crystal; symmetry; functional; volume [Å³ per atom]; experimental value
U4Os7Si6; No. 229; PBE; 16.3; -
CsAlGe3O8; No. 2; r²SCAN+rVV10; 12.9; -
Ba5MgBi2Sb2; No. 8; HSE06; 43.9; -
MnGaP2; No. 122; r²SCAN; 20.5; -
cubic Laves phase HfCo2; -; PBE; 13.6; volume 13.68 Å³/atom (diffraction)
silver tin diselenide; No. 166; PBE; 23.6; -
KSiB3; Pnnm; r²SCAN+rVV10; 12.8; -
Cs2CaMgCl6; No. 225; r²SCAN+rVV10; 28.0; -